Q: What does revPBE give for a neutral Sr vacancy (VSr) in cubic LiSrTiH₆ in #216 (36 atoms per supercell)?
A: The calculated widest band gap in the vicinity of the Fermi level is 1.498 eV and the calculated ε(lowest unoccupied) − ε(highest occupied) is 0.000 eV.

Q: What does HSE give for the (010) surface of ZrTiO4 in P2/c (11.0 Å film)?
A: The calculated bandgap energy is 4.4 eV.
Measurements on bulk ZrTiO4 (alloy, Pbcn) find a band gap of 3.65 eV (diffuse reflectance at room temperature).

Q: What does HSE06@PBE give for wurtzite boron nitride (112̄0) (3.8-Å-thick slab)?
A: The ionization energy is 7.1 eV.

Task: estimate the r²SCAN result for the (010) surface of Ni2GeSi in Pmc21 (17.2 Å film).
Answer: mean density of states in a window of roughly ±0.2 eV centred on EF 0.416 states/eV per atom

Task: estimate the GGA-PBEsol result for trigonal CsRbNa₂Be₂F₈ in #143.
Answer: vt (polycrystal) 1.730 km s⁻¹ and θD^el 224.9 K

Q: What does HSE06@PBE give for monoclinic silica (010) in #9 (4.4-Å-thick slab)?
A: The calculated bandgap energy is 7.3 eV.
Experiment gives bulk SiO2 (quartz, P3121) a band gap of 9.0 eV (approximate).

Task: estimate the GGA-PBEsol result for a substitutional P impurity at the C site (PC) (site 3 of 3) in monoclinic Hf₆C₅ in #12 (1/15 substitution).
Answer: energy of substitution 0.6 eV

Q: What does revPBE give for a substitutional Co impurity at the Pd site (CoPd) in pyrite-type palladium diselenide (25% Co substitution)?
A: The mean density of states in a window of roughly ±0.4 eV centred on EF is 0.620 states/eV per atom.

Task: estimate the CHGNet 0.3.0 (machine-learned potential) result for tetragonal NdRh₂Si₂ in #139.
Answer: mean atomic volume 17 Å³/atom
In the lab, NdRh2Si2 (I4/mmm) shows a volume of 16.74 Å³/atom (diffraction).

Q: What does HSE give for the (10-10) surface of SiGe5C6 in P31m (9.5 Å film)?
A: The ionization energy is 4.9 eV.

Q: What does SCAN give for the (001) surface of rutile-type CaBr2 in P42/mnm (4.4 Å film)?
A: The ionization energy is 7.7 eV.

Q: What does SCAN give for a substitutional In impurity at the Ge site (InGe) in monoclinic GeSi₂N₄ in #9 (1/4 substitution) (remark: doubtful: it includes the strain energy of another functional's geometry)?
A: The energy of substitution is 2.6 eV.